PBEsol+SOC predicts that HfNiGe (F-43m, No. 216) has a mean electron effective mass of 0.61 m_e.
r2SCAN meta-GGA gives rock salt barium monotelluride (Fm-3m, No. 225) (uniaxial strain ε = +1.5% along [001]) an energy relative to the unstrained cell of 1.829 meV/atom and a uniaxial stress, positive in tension of 0.972 GPa.
CHGNet 0.3.0 (machine-learned potential) predicts that B1 barium monosulfide (ε_biax = -2.4% in the (110) plane) has a volume of 32.6 Å³/atom. Measurements on unstrained BaS (Fm-3m) find a volume of 32.58 Å³/atom (diffraction).
DFT (PBEsol) predicts that Li3Al2 (R-3m) (on the lattice of Li3In2) has a phonon-limited resistivity at 300 K of 17.6 μΩ cm.